Computed values

According to DFT (PBE), Ni₇Ca₂P₄ [Pmn2₁] has a formation energy of -0.76 eV per atom.
At the DFT (LDA) level, PtNi₃ [Fm3̄m] shows a density of states within about 0.2 eV of the Fermi level of 1.654 states/eV per atom, a mean Fermi velocity of 2.436 10⁵ m/s and a largest spin moment on one atom of 0.000 μB.
According to DFT (r2SCAN), SbFeO₂F₂ [C2/c] (P = 8 GPa) has a volume of 11.9 Å³ per atom. Experimentally, SbFeO2F2 (C2/c) at ambient pressure has a volume of 13.15 Å³/atom (293 K, diffraction).
According to DFT (LDA), B2 ZnGd (P = 4 GPa) has a spin polarisation near the Fermi level of 5.76 % and a largest spin moment on one atom of 7.048 μB.